Simulation summary

Calculations on C8H20Br4N2Pb (space group P21/c) with r2SCAN+rVV10 yield a hydrostatic pressure coefficient of the energy gap of -74.3 meV/GPa, a theoretical ∂E$_g$/∂(ln V) of 0.99 eV, a theoretical dE_g^dir/d ln V of 0.97 eV and a bulk modulus under hydrostatic loading of 13.3 GPa.
With r2SCAN+rVV10, we obtain for GaAlP2S8 (space group P222) a hydrostatic pressure coefficient of the energy gap of -17.3 meV/GPa, a theoretical ∂E$_g$/∂(ln V) of 0.19 eV, a theoretical dE_g^dir/d ln V of 0.88 eV and a bulk modulus under hydrostatic loading of 11.2 GPa.
Calculations on Na$_2$CdBr$_4$ (space group No. 65) with r2SCAN+rVV10 yield a hydrostatic pressure coefficient of the energy gap of 8.0 meV/GPa, a theoretical ∂E$_g$/∂(ln V) of -0.14 eV, a theoretical dE_g^dir/d ln V of 0.01 eV and a bulk modulus under hydrostatic loading of 17.7 GPa.
Calculations on LiSr$_3$Be$_3$(BO$_3$)$_3$F$_4$ (space group No. 160) with r²SCAN yield a hydrostatic pressure coefficient of the energy gap of 107 meV/GPa, a theoretical ∂E$_g$/∂(ln V) of -7.59 eV, a theoretical dE_g^dir/d ln V of -7.80 eV and a bulk modulus under hydrostatic loading of 70.9 GPa.
Calculations on C$_8$H$_3$BrO$_4$Zn (space group No. 14) with r2SCAN+rVV10 yield a hydrostatic pressure coefficient of the energy gap of -172 meV/GPa, a theoretical ∂E$_g$/∂(ln V) of 2.47 eV, a theoretical dE_g^dir/d ln V of 2.15 eV and a bulk modulus under hydrostatic loading of 14.4 GPa.
Calculations on Sr$_2$CuO$_2$Cl (space group No. 166) with r²SCAN yield a hydrostatic pressure coefficient of the energy gap of 55.8 meV/GPa, a theoretical ∂E$_g$/∂(ln V) of -3.11 eV, a theoretical dE_g^dir/d ln V of 0.13 eV and a bulk modulus under hydrostatic loading of 55.7 GPa.
Calculations on La$_3$BiS$_6$ (space group No. 36) with r2SCAN+rVV10 yield a hydrostatic pressure coefficient of the energy gap of -54.4 meV/GPa, a theoretical ∂E$_g$/∂(ln V) of 3.10 eV, a theoretical dE_g^dir/d ln V of 1.58 eV and a bulk modulus under hydrostatic loading of 57.0 GPa.
With r²SCAN, we obtain for Ba$_3$NbO$_6$ (space group No. 1) a hydrostatic pressure coefficient of the energy gap of -5.5 meV/GPa, a theoretical ∂E$_g$/∂(ln V) of 0.45 eV, a theoretical dE_g^dir/d ln V of -1.49 eV, a relative change in magnetic moment per unit volumetric strain, (dM/M)/(dV/V) of 0.08 and a bulk modulus under hydrostatic loading of 81.8 GPa.
With r2SCAN+U, we obtain for Sr$_4$Fe$_3$MoO$_{12}$ (space group No. 123) a hydrostatic pressure coefficient of the energy gap of -7.6 meV/GPa, a theoretical ∂E$_g$/∂(ln V) of 1.25 eV, a relative change in magnetic moment per unit volumetric strain, (dM/M)/(dV/V) of 0.10 and a bulk modulus under hydrostatic loading of 164 GPa.
With r²SCAN, we obtain for calcium orthostannate (space group No. 138) a hydrostatic pressure coefficient of the energy gap of 61.6 meV/GPa, a theoretical ∂E$_g$/∂(ln V) of -8.16 eV, a theoretical dE_g^dir/d ln V of -7.01 eV and a bulk modulus under hydrostatic loading of 132 GPa. As measured, Ca2SnO4 (orthorhombic Pb2PtO4-type, Pbam) has a bulk modulus of 125 GPa (300 K, high-pressure synchrotron powder XRD).
With r2SCAN+rVV10, we obtain for WMoTeSe$_3$ (space group No. 156) a hydrostatic pressure coefficient of the energy gap of 56.9 meV/GPa, a theoretical ∂E$_g$/∂(ln V) of -2.17 eV, a theoretical dE_g^dir/d ln V of -2.17 eV and a bulk modulus under hydrostatic loading of 38.2 GPa.
With r2SCAN+rVV10, we obtain for BaIn2As2 (space group P2/m) a hydrostatic pressure coefficient of the energy gap of 70.6 meV/GPa, a theoretical ∂E$_g$/∂(ln V) of -3.26 eV, a theoretical dE_g^dir/d ln V of -3.26 eV and a bulk modulus under hydrostatic loading of 46.2 GPa.
With r2SCAN+rVV10, we obtain for Cs$_2$OsO$_2$Cl$_4$ (space group No. 139) a hydrostatic pressure coefficient of the energy gap of -143 meV/GPa, a theoretical ∂E$_g$/∂(ln V) of 2.08 eV, a theoretical dE_g^dir/d ln V of 2.08 eV and a bulk modulus under hydrostatic loading of 14.5 GPa.
With r2SCAN+rVV10, we obtain for K$_2$CeBr$_2$Cl$_4$ (space group No. 12) a hydrostatic pressure coefficient of the energy gap of 11.7 meV/GPa, a theoretical ∂E$_g$/∂(ln V) of -0.16 eV, a theoretical dE_g^dir/d ln V of -0.17 eV and a bulk modulus under hydrostatic loading of 13.5 GPa.
Calculations on Nb$_2$Ni$_3$S$_8$ (space group No. 55) with r²SCAN yield a hydrostatic pressure coefficient of the energy gap of -19.7 meV/GPa, a theoretical ∂E$_g$/∂(ln V) of 0.61 eV, a theoretical dE_g^dir/d ln V of 1.59 eV and a bulk modulus under hydrostatic loading of 31.0 GPa.
With r²SCAN, we obtain for tetragonal sodium thioantimonate a hydrostatic pressure coefficient of the energy gap of -30.0 meV/GPa, a theoretical ∂E$_g$/∂(ln V) of 0.70 eV, a theoretical dE_g^dir/d ln V of 0.70 eV and a bulk modulus under hydrostatic loading of 23.2 GPa.